Calculations on bromine at the sulfur position (BrS) (site 6 of 7) in CdAg4Ge2S7 (No. 9) (sublattice concentration 1/14) with r2SCAN+rVV10 yield a computed width of the largest electronic gap close to E_F of 0.354 eV and a computed energy of the lowest unoccupied state relative to the highest occupied state of 0.354 eV.
Calculations on mercury at the silver position (HgAg) (site 2 of 2) in SnAg2BaS3Se (No. 1) (sublattice concentration 1/8) with DFT (r2SCAN) yield a computed width of the largest electronic gap close to E_F of 0.694 eV and a computed energy of the lowest unoccupied state relative to the highest occupied state of 0.000 eV.
With r2SCAN0, we obtain for US2O9 (No. 2) a computed width of the largest electronic gap close to E_F of 5.797 eV and a computed energy of the lowest unoccupied state relative to the highest occupied state of 5.797 eV.
With hybrid DFT (HSE06), we obtain for S substituting for O (site 3 of 3) in Sr3MoO6 (P21/c) (1 in 24) a computed width of the largest electronic gap close to E_F of 3.106 eV and a computed energy of the lowest unoccupied state relative to the highest occupied state of 3.106 eV.
Calculations on a neutral Te vacancy (4-fold site) in SrScCuTe3 (P21/m) (24-atom cell) with HSE03 yield a computed width of the largest electronic gap close to E_F of 0.883 eV and a computed energy of the lowest unoccupied state relative to the highest occupied state of 0.883 eV.
Calculations on a neutral zinc antisite on the bismuth site (ZnBi) (site 1 of 2) in MnBi2ZnO6 (No. 146) (periodic cell with 30 atoms) with GW (G0W0 from r2SCAN) yield a computed width of the largest electronic gap close to E_F of 1.093 eV and a computed energy of the lowest unoccupied state relative to the highest occupied state of 1.093 eV.
Calculations on iron at the titanium position (Fe(Ti)) in Ti2V2O7 (No. 12) (sublattice concentration 1/6) with r2SCAN0 (remark: doubtful: the run may have ended in a false, metastable or unconverged electronic or spin state) yield a computed width of the largest electronic gap close to E_F of 1.445 eV, a computed energy of the lowest unoccupied state relative to the highest occupied state of 1.445 eV, a total spin moment per cell of 14 Bohr magnetons and a maximum site-projected spin moment of 3.181 Bohr magnetons.
Calculations on BiLiCs2Cl6 (No. 225) with vdW-DF2 yield a computed width of the largest electronic gap close to E_F of 3.630 eV and a computed energy of the lowest unoccupied state relative to the highest occupied state of 3.630 eV.
With hybrid DFT (HSE06), we obtain for beryllium at the bismuth position (BeBi) in Bi2O2Te (No. 139) (sublattice concentration 1/10) a computed width of the largest electronic gap close to E_F of 0.282 eV and a computed energy of the lowest unoccupied state relative to the highest occupied state of 0.000 eV.
With r2SCAN+rVV10, we obtain for carbon at the nitrogen position (CN) (next to 1 Al and 3 Ga) in ordered Ga0.5Al0.5N (No. 160) (sublattice concentration 1/16) a computed width of the largest electronic gap close to E_F of 2.489 eV and a computed energy of the lowest unoccupied state relative to the highest occupied state of 0.000 eV.
With hybrid DFT (HSE06), we obtain for a neutral selenium antisite on the sulfur site (SeS) (site 3 of 3) in ordered Hg0.2Zn0.8S0.6Se0.4 (No. 44) (periodic cell with 30 atoms) a computed width of the largest electronic gap close to E_F of 2.032 eV and a computed energy of the lowest unoccupied state relative to the highest occupied state of 2.032 eV.
With DD-RSH-CAM, we obtain for iodine at the tellurium position (ITe) in GaNaTe2 (No. 122) (sublattice concentration 1/16) a computed width of the largest electronic gap close to E_F of 1.466 eV, a computed energy of the lowest unoccupied state relative to the highest occupied state of 0.774 eV, a total spin moment per cell of 1 Bohr magnetons and a maximum site-projected spin moment of 0.129 Bohr magnetons.
Calculations on WMo3Se5Te3 (Pm) with HSE03 yield a computed width of the largest electronic gap close to E_F of 1.100 eV and a computed energy of the lowest unoccupied state relative to the highest occupied state of 1.100 eV.
With HSE06+D3(BJ), we obtain for ordered In0.625Ga0.375Se0.5S0.5 (No. 156) a computed width of the largest electronic gap close to E_F of 1.008 eV and a computed energy of the lowest unoccupied state relative to the highest occupied state of 1.008 eV.
Calculations on Br substituting for N in zinc-blende GaN (F-43m) (1 in 16) with OFR2 (remark: doubtful: the moment doesn't fit the electron count, so bands are partly filled on this k-mesh) yield a computed width of the largest electronic gap close to E_F of 0.871 eV and a computed energy of the lowest unoccupied state relative to the highest occupied state of 0.000 eV. When undoped GaN (zincblende, F-43m) is measured, the band gap is 3.3 eV (0 K, direct).
Calculations on perovskite CrGdO3 with DD-r2SCANH (remark: not the ground state) yield a computed width of the largest electronic gap close to E_F of 3.997 eV, a computed energy of the lowest unoccupied state relative to the highest occupied state of 3.997 eV and a maximum site-projected spin moment of 6.944 Bohr magnetons. In the lab, CrGdO3 (Pnma) shows an optical gap of 3.21 eV (from a Tauc plot for a direct gap, at an unstated temperature, by diffuse reflectance, on a powder).
With r2SCANh, we obtain for monoclinic TaInO4 a computed width of the largest electronic gap close to E_F of 5.146 eV and a computed energy of the lowest unoccupied state relative to the highest occupied state of 5.146 eV.
With hybrid DFT (HSE06), we obtain for Ta2Ir2AlSb (Fdd2) a computed width of the largest electronic gap close to E_F of 1.239 eV and a computed energy of the lowest unoccupied state relative to the highest occupied state of 1.239 eV.
Calculations on Cd substituting for Bi in Bi2Ge3O9 (P63/m) (1 in 4) with hybrid DFT (HSE06) yield a computed width of the largest electronic gap close to E_F of 3.350 eV, a computed energy of the lowest unoccupied state relative to the highest occupied state of 0.441 eV, a total spin moment per cell of 1 Bohr magnetons and a maximum site-projected spin moment of 0.162 Bohr magnetons.
Calculations on a neutral S vacancy (next to 1 Nb and 2 V) in a sheet of VMoNbS6 (27-atom cell) with HISS (remark: doubtful: the k-points may have missed a band edge, or a crossing of bands) yield a computed width of the largest electronic gap close to E_F of 0.713 eV and a computed energy of the lowest unoccupied state relative to the highest occupied state of 0.713 eV.
With hybrid DFT (HSE06), we obtain for a neutral selenium monovacancy (VSe) (site 2 of 3) in Pb7S3Se3Te (No. 1) (periodic cell with 28 atoms) a computed width of the largest electronic gap close to E_F of 0.802 eV and a computed energy of the lowest unoccupied state relative to the highest occupied state of 0.802 eV.
Calculations on oxygen at the nitrogen position (ON) in TaNaN2 (No. 122) (sublattice concentration 1/16) with DFT (PBEsol) yield a computed width of the largest electronic gap close to E_F of 2.486 eV and a computed energy of the lowest unoccupied state relative to the highest occupied state of 0.000 eV.
With hybrid DFT (HSE06), we obtain for a neutral magnesium monovacancy (VMg) (site 2 of 3) in ordered Mg0.375Cd0.125Zn0.5S (No. 156) (periodic cell with 64 atoms) a computed width of the largest electronic gap close to E_F of 2.348 eV, a computed energy of the lowest unoccupied state relative to the highest occupied state of 0.056 eV, a total spin moment per cell of 1.978 Bohr magnetons and a maximum site-projected spin moment of 0.409 Bohr magnetons.
With hybrid DFT (HSE06), we obtain for ordered W0.25Mo0.75Se1.5Te0.5 (No. 187) a computed width of the largest electronic gap close to E_F of 0.984 eV and a computed energy of the lowest unoccupied state relative to the highest occupied state of 0.984 eV.
With hybrid DFT (HSE06), we obtain for Sb substituting for Si in K2NiF4-type Ca2SiO4 (I4/mmm) (1 in 5) a computed width of the largest electronic gap close to E_F of 3.410 eV, a computed energy of the lowest unoccupied state relative to the highest occupied state of 1.097 eV, a total spin moment per cell of 1 Bohr magnetons and a maximum site-projected spin moment of 0.398 Bohr magnetons.
With DD-RSH-CAM, we obtain for Sr3AsClBr2 (P4/mmm) a computed width of the largest electronic gap close to E_F of 2.849 eV and a computed energy of the lowest unoccupied state relative to the highest occupied state of 2.849 eV.
Calculations on arsenic at the phosphorus position (AsP) (site 1 of 2) in Al3P2Sb (No. 115) (sublattice concentration 1/16) with hybrid DFT (HSE06) yield a computed width of the largest electronic gap close to E_F of 1.245 eV and a computed energy of the lowest unoccupied state relative to the highest occupied state of 1.245 eV.
With HISS, we obtain for a neutral arsenic antisite on the antimony site (AsSb) in ordered InP0.25As0.5Sb0.25 (No. 82) (periodic cell with 32 atoms) a computed width of the largest electronic gap close to E_F of 0.684 eV and a computed energy of the lowest unoccupied state relative to the highest occupied state of 0.684 eV.
With hybrid DFT (HSE06), we obtain for germanium at the zinc position (GeZn) (site 1 of 2) in Ta2Zn3O8 (No. 15) (sublattice concentration 1/6) a computed width of the largest electronic gap close to E_F of 3.710 eV and a computed energy of the lowest unoccupied state relative to the highest occupied state of 3.710 eV. Measurements on undoped Ta2Zn3O8 (C2/c) find a band gap of 4.5 eV (powder, UV-Vis diffuse reflectance).
With rVV10, we obtain for neutral copper at an interstitial site (Cu(i)) in MnAt2 (No. 12) (periodic cell with 36 atoms) a computed width of the largest electronic gap close to E_F of 0.829 eV and a computed energy of the lowest unoccupied state relative to the highest occupied state of 0.000 eV.
With HSE12, we obtain for a neutral indium monovacancy (VIn) (next to 4 P) in ordered In0.4Al0.6P0.4Sb0.6 (No. 8) (periodic cell with 30 atoms) (remark: doubtful: the moment doesn't fit the electron count, so bands are partly filled on this k-mesh) a computed width of the largest electronic gap close to E_F of 0.279 eV, a computed energy of the lowest unoccupied state relative to the highest occupied state of 0.000 eV, a total spin moment per cell of 2.492 Bohr magnetons and a maximum site-projected spin moment of 0.351 Bohr magnetons.
Calculations on ordered In0.125Ga0.625Al0.25As (No. 160) with DFT (r2SCAN) yield a computed width of the largest electronic gap close to E_F of 0.624 eV and a computed energy of the lowest unoccupied state relative to the highest occupied state of 0.624 eV.